DFT results

According to B3LYP, Hf3TiO8 (#215) has a calculated minimum direct band gap of 5.448 eV. According to r2SCAN, sellaite (MgF2) (under biaxial strain of -1% in the (001) plane) has a calculated minimum direct band gap of 8.112 eV. When unstrained MgF2 (P42/mnm) is measured, the band gap is 12.4 eV (reflectance). According to PBE, SrPbTi2O6 (#123) (fixed SrPbSn2O6 cell) (remark: doubtful) has a calculated minimum direct band gap of 1.698 eV. At the GW (G₀W₀@PBE) level, Sn4S3Se5 (#8) (under biaxial strain of -4.5% in the (010) plane) (remark: doubtful) shows a calculated minimum direct band gap of 0.646 eV. At the r2SCAN level, Ga2AlP2Sb (#156) (fixed Ga2AlAs2Sb cell) (remark: doubtful: the gap is so narrow that the bands may be crossed or inverted) shows a calculated minimum direct band gap of 0.070 eV. At the r2SCAN level, K2MgH4 (#139) (under biaxial strain of +3.6% in the (001) plane) shows a calculated minimum direct band gap of 4.362 eV. According to PBE, InGaAlAs3 (#44) has a calculated minimum direct band gap of 0.273 eV. According to HSE03, Cd4Zn2S5Te (#156) has a calculated minimum direct band gap of 0.956 eV. According to GW (G₀W₀@PBE), ScInN2 (#123) has a calculated minimum direct band gap of 1.337 eV. According to PBE0@PBE, Sn3GeO8 (C2/m) has a calculated minimum direct band gap of 3.421 eV. According to GW (G₀W₀@PBE), SrTiO3 (#99) has a calculated minimum direct band gap of 3.701 eV. Experiment gives SrTiO3 (Pm-3m) a smallest direct gap of 3.74 eV (photoelectrolysis quantum efficiency). According to PBE, wurtzite BeTe (P63mc) (-2.25% biaxial strain in the (0001) plane) has a calculated minimum direct band gap of 3.027 eV. Experimentally, unstrained BeTe (F-43m) has a smallest direct gap of 4.2 eV. At the HSE06@PBE level, In3GaP4 (#8) shows a calculated minimum direct band gap of 1.154 eV. In experiments on In0.75Ga0.25P (P63mc), the band gap is 1.6 eV (nanostructure, 10 K, photoluminescence assigned to band-to-band emission). According to PBEsol, chalcopyrite ZnSnAs2 (at p = 3 GPa) (remark: doubtful: the gap is so narrow that the bands may be crossed or inverted) has a calculated minimum direct band gap of 0.099 eV. Measurements on ZnSnAs2 (chalcopyrite, I-42d) at ambient pressure find a band gap of 0.73 eV (at Γ). At the HSE06 level, Bi2O3 (R-3c) shows a calculated minimum direct band gap of 3.539 eV. In the lab, Bi2O3 (β, tetragonal, P-421c) shows a band gap of 2.58 eV. According to HSE06@PBE, β-BiI (+3.6% biaxial strain parallel to (100), zero out-of-plane strain) has a calculated minimum direct band gap of 0.859 eV. Experiment gives unstrained BiI (C2/m) a band gap of 0.09 eV (ARPES). At the PBE+U level, TiSiO4 (Cmmm) shows a calculated minimum direct band gap of 1.397 eV. According to HSE06@PBE, AgTlTe (Pnma) (-0.8% biaxial strain in the (001) plane) has a calculated minimum direct band gap of 1.190 eV. At the PBEsol+D3 level, In4SeS3 (P1) shows a calculated minimum direct band gap of 1.456 eV. According to PBEsol, Cd4HgS5 (#156) (P3m1 chemical order, 20% hetero-pairs) has a calculated minimum direct band gap of 0.489 eV. According to GW (G₀W₀@PBE), tetragonal SiS2 (#122) (fixed GeS2 cell) has a calculated minimum direct band gap of 4.461 eV. According to PBEsol0, Cd2HgZnSe4 (#8) has a calculated minimum direct band gap of 1.237 eV. At the GW (G₀W₀@PBE) level, Ruddlesden-Popper Sr2TiO4 shows a calculated minimum direct band gap of 4.011 eV. According to HSE06, Sn6S5Se (#38) has a calculated minimum direct band gap of 0.351 eV. According to HSE06@PBE, α-CsSnI3 (Pm-3m) (+1.2% uniaxial strain along [111]) has a calculated minimum direct band gap of 0.832 eV. According to HSE06, NaLaTi2O6 (#44) has a calculated minimum direct band gap of 3.523 eV. At the HSE06 level, PbSiCTe (#160) shows a calculated minimum direct band gap of 0.903 eV. At the HSE06@PBE level, GaAl2N3 (#71) shows a calculated minimum direct band gap of 4.165 eV. In experiments on GaAl2N3 (alloy, P63mc), the band gap is 4.87 eV (film, optical transmittance and reflectance). According to SCAN, Li2TaSbO6 (#146) (at p = 6 GPa) has a calculated minimum direct band gap of 3.959 eV. According to PBEsol, CsKHfF6 (#156) has a calculated minimum direct band gap of 7.263 eV. At the GFN1-xTB (tight binding) level, an ultrathin sheet of WMoS4 (+1.6% uniaxial strain along the shortest lattice vector) shows a calculated minimum direct band gap of 1.667 eV. At the HSE06@PBE level, InGaAl4N6 (P3m1) (+0.8% biaxial strain in the (11-20) plane) shows a calculated minimum direct band gap of 2.497 eV.